First-principles data

Ge₄C(112̄0) surface (R3̄m), 3.7 Å film by HSE06 (remark: doubtful: it includes the strain energy of another functional's geometry) → surface energy 0.63 J/m²
Mn₂PAs (Pmn2₁) by MACE-MPA-0 (machine-learned potential) → shear modulus (Hill average) 97.81 GPa, Young's modulus (Hill average) 228.4 GPa, Poisson's ratio (Hill average) 0.168, longitudinal speed of sound in a polycrystal 5.948 km/s, transverse speed of sound in a polycrystal 3.758 km/s, elastic Debye temperature 524.5 K
Cu₃Al (Pmmn), Na_{Al} defect, 25% Na by HSE06 → density of states within about 0.4 eV of the Fermi level 0.237 states/eV per atom
ZrAuCu₄ (F4̄3m), neutral Cu_{Zr} defect, 24-atom cell by AM05 → density of states within about 0.4 eV of the Fermi level 0.457 states/eV per atom
Mg₅Pd₆Sn(001) surface (P2/m), 13.2 Å film by PBEsol → density of states within about 0.2 eV of the Fermi level 0.402 states/eV per atom
L12 MnPt3 (Pm-3m), Sn substituting for Pt, 1 in 24 by r2SCAN → lattice constant a 3.922 Å, mean distance from the doped site to its 12 nearest neighbours 2.800 Å, change in volume per atom 1.135 %
ZnAl₅S₈ (F4̄3m), Cl_{S} defect (next to 3 Al and 1 Zn), 1 in 32 by r2SCAN → lattice constant a 10.04 Å, mean distance from the doped site to its 4 nearest neighbours 2.719 Å, change in volume per atom 0.754 %
GeScBiTe4 (I-4m2) by SCAN (remark: doubtful: it includes the strain energy of another functional's geometry) → energy of mixing from GeSc2Te4 and GeBi2Te4 in the I-4m2 structure 10.11 meV/atom
NaLiBa₂H₆ (P4/mmm), Ca_{Na} defect, 1 in 4 by DD-RSH-CAM (remark: doubtful) → net spin moment of the cell 0.000 μB, largest spin moment on one atom 0.000 μB
La₂Au₂Ga (P4/mbm), Sr_{La} defect, 1 in 12 by r2SCAN → density of states within about 0.4 eV of the Fermi level 0.663 states/eV per atom
Cr₄InAlC₂(112̄0) surface (P6̄m2), 7.2 Å film by BEEF-vdW (remark: doubtful) → density of states within about 0.2 eV of the Fermi level 0.777 states/eV per atom, spin polarisation near the Fermi level 14.29 %, largest spin moment on one atom 2.468 μB
Sr₂SnO₄ (strontium orthostannate) (P4₂/ncm) by optB88-vdW → calculated widest gap near the Fermi level 2.995 eV, calculated gap between filled and empty levels 2.995 eV [expt.: Sr2SnO4 (Cmce): optical gap 4.6 eV (roughly, at an unstated temperature, by optical absorption)]
La8Ge5Sn (I-4) by r²SCAN+D3(BJ)-ATM+SOC → density of states within about 0.4 eV of the Fermi level 0.395 states/eV per atom
Y₅N (R3̄m) by PBEsol (remark: without LO-TO splitting) → top optical phonon 386 cm⁻¹
WPd₄, slab cut parallel to the (001) plane, about 8 Å thick, with Ag for the outermost Pd by r2SCAN → density of states within about 0.2 eV of the Fermi level 0.985 states/eV per atom
VB₂F₈ (C2/m), neutral Va_{B} defect, 33-atom cell, from the pure elements by r²SCAN+D3(BJ) → defect formation energy 3.14 eV
YFeSi (P4/nmm), Ti_{Y} defect, 1 in 8 by r2SCAN → lattice constant a 4.000 Å, lattice constant c 6.465 Å, mean distance from the doped site to its 10 nearest neighbours 2.785 Å, change in volume per atom -1.745 %
RhAl3 (P63/mmc), (11-20) surface, 6.4 Å film by HSE06 (remark: doubtful) → work function 4.56 eV
GaAl₂In₂BP₆ (Cm) by r²SCAN+rVV10 (remark: doubtful: it includes the strain energy of another functional's geometry) → energy of mixing from GaAl4BP6 and GaIn4BP6 in the Cm structure -7.028 meV/atom
LaRhAsO(100) surface (P4/nmm), 8.2 Å film by MACE-MPA-0 (machine-learned potential) → surface energy 0.88 J/m²
HfPd₅Cu₂ (I4/mmm) by PET-OMat-S (machine-learned potential) → energy of formation -0.51 eV per atom
Ge₁₁C (C2), neutral Vac_{Ge} defect (site 4 of 6), 24-atom cell, Ge-rich by PBEsol → defect formation energy 1.29 eV
HfNH (F-43m), As substituting for N, 12.5% As by mBJ → calculated widest gap near the Fermi level 2.474 eV, calculated gap between filled and empty levels 2.474 eV
Au3SnSb2 (I4/mmm), neutral Sb-on-Au antisite (next to 5 Sb and 1 Sn), 30-atom cell, from the pure elements by HSE06 (remark: doubtful: it includes the strain energy of another functional's geometry) → defect formation energy 0.17 eV